Calculated properties

Q: What does PET-OMat-S (machine-learned potential) give for SrMgNiPdSi$_{2}$ in P2$_{1}$/m?
A: The ΔE$_{f}$ is -0.58 eV atom⁻¹.

Q: What does GGA-PBEsol give for Fe$_{2}$NiRhGe$_{8}$ in Immm?
A: The ΔE$_{f}$ is -0.11 eV atom⁻¹.

Q: What does r2SCAN+SOC give for MgScAu in P$\bar{6}$2m?
A: The ΔE$_{f}$ is -0.69 eV atom⁻¹.

Task: estimate the r2SCAN+D4 result for ordered SiS$_{1.5}$Se$_{0.5}$ in P1 (P1 atomic arrangement) (remark: doubtful: it includes the strain energy of another functional's geometry).
Answer: ΔE$_{f}$ -0.73 eV atom⁻¹

Q: What does rSCAN give for RhCu2Al4 in Cmmm (remark: doubtful: it includes the strain energy of another functional's geometry)?
A: The ΔE$_{f}$ is -0.53 eV atom⁻¹.

Task: estimate the r2SCAN+D4 result for In$_{2}$BiTe in R$\bar{3}$m.
Answer: ΔE$_{f}$ -0.18 eV atom⁻¹

Q: What does r²SCAN give for NpF$_{3}$ in P6$_{3}$/mmc?
A: The ΔE$_{f}$ is -4.07 eV atom⁻¹.

In experiments on BaZrO3 (Pm-3m), the formation enthalpy is -1779 kJ/mol (cubic perovskite, powder, 298.15 K, bomb calorimetry).
Q: What does GGA-PBEsol give for cubic BaZrO3 in Pm-3m (started as P4/mbm)?
A: The ΔE$_{f}$ is -3.42 eV atom⁻¹.

Q: What does rev-vdW-DF2 give for ZnSb$_{2}$Te in R3m?
A: The ΔE$_{f}$ is -0.12 eV atom⁻¹.

In the lab, HfSi (Pnma) shows a formation enthalpy of -34 kcal/mol, or -0.737 eV/atom (298 K, listed as formation energy).
Task: estimate the LDA result for HfSi in P6$_{3}$/mmc.
Answer: ΔE$_{f}$ -0.12 eV atom⁻¹

Q: What does rev-vdW-DF2 give for AlPGeS in P3m1?
A: The ΔE$_{f}$ is -0.52 eV atom⁻¹.

Q: What does HSE06+D3(BJ) give for Zr$_{3}$TeS$_{5}$ in P31m (remark: doubtful: it includes the strain energy of another functional's geometry)?
A: The ΔE$_{f}$ is -1.68 eV atom⁻¹.

Q: What does PET-MAD-S 1.6 (machine-learned potential) give for InRhF$_{6}$ in R$\bar{3}$?
A: The ΔE$_{f}$ is -2.30 eV atom⁻¹.

Q: What does r²SCAN give for Ge$_{3}$Hg$_{3}$Se$_{5}$Te in C2/m?
A: The ΔE$_{f}$ is -0.09 eV atom⁻¹.

Q: What does WC give for CaAgTe$_{2}$ in P4/mmm?
A: The ΔE$_{f}$ is -0.71 eV atom⁻¹.

Q: What does vdW-DF give for Mg$_{4}$AuCu$_{2}$Ga in R$\bar{3}$m (remark: doubtful: it includes the strain energy of another functional's geometry)?
A: The ΔE$_{f}$ is -0.25 eV atom⁻¹.